Simulation summary

With r2SCAN+D3(BJ)-ATM, we obtain for ScZn₂ (space group P6̄2m, No. 189) a volume per atom of 16.7 A^3/atom.
Calculations on Cu₁₀InSn (space group C2/m, No. 12) with r²SCAN yield a volume per atom of 13.1 A^3/atom.
With LDA, we obtain for In₂NiPdTi₂Zn₂ (space group P4̄m2, No. 115) a volume per atom of 14.8 A^3/atom.
With AM05, we obtain for AuBaSi (space group P6₃/mmc, No. 194) a volume per atom of 26.3 A^3/atom.
With PET-MAD-S 1.6 (machine-learned potential), we obtain for In₄N₃P (space group Cm, No. 8) a volume per atom of 17.8 A^3/atom.
With r²SCAN, we obtain for strontium gallate (SrGa₂O₄) (space group P2₁, No. 4) a volume per atom of 14.5 A^3/atom. Experiment gives SrGa2O4 (P21/c) a volume of 14.42 Å³/atom (diffraction).
Calculations on cubic calcium metagermanate perovskite with GGA-PBEsol yield a volume per atom of 10.5 A^3/atom. Experimentally, CaGeO3 (Pnma) has a volume of 10.32 Å³/atom (diffraction).
Calculations on Al₃BNP₃ (space group Cm, No. 8) (at 2 GPa) with HSE yield a volume per atom of 15.3 A^3/atom.
With r²SCAN, we obtain for Cd2ZnSSe2 (space group P3m1) a volume per atom of 25.6 A^3/atom.
Calculations on AsSb₃Se₄Te₂ (space group Pm, No. 6) with vdW-DF3-opt1 yield a volume per atom of 27.4 A^3/atom.
Calculations on In₂Te (space group C2/m, No. 12) with PET-OMat-S (machine-learned potential) (remark: doubtful) yield a volume per atom of 32.2 A^3/atom.
With BEEF-vdW, we obtain for Ag₃Ga₂InPd₃Pt₃ (space group Cmm2, No. 35) a volume per atom of 16.7 A^3/atom.
Calculations on Na₂O₆SiTe (space group R3, No. 146) with r²SCAN yield a volume per atom of 11.4 A^3/atom.
Calculations on Al₅HfNi (space group P4/mmm, No. 123) with PET-OMat-S (machine-learned potential) yield a volume per atom of 16.2 A^3/atom.
Calculations on Au₂Zn₃ (space group R3̄m, No. 166) with GGA-PBEsol yield a volume per atom of 15.2 A^3/atom.
Calculations on Ba2SnGe (space group C2) with r²SCAN yield a volume per atom of 36.6 A^3/atom.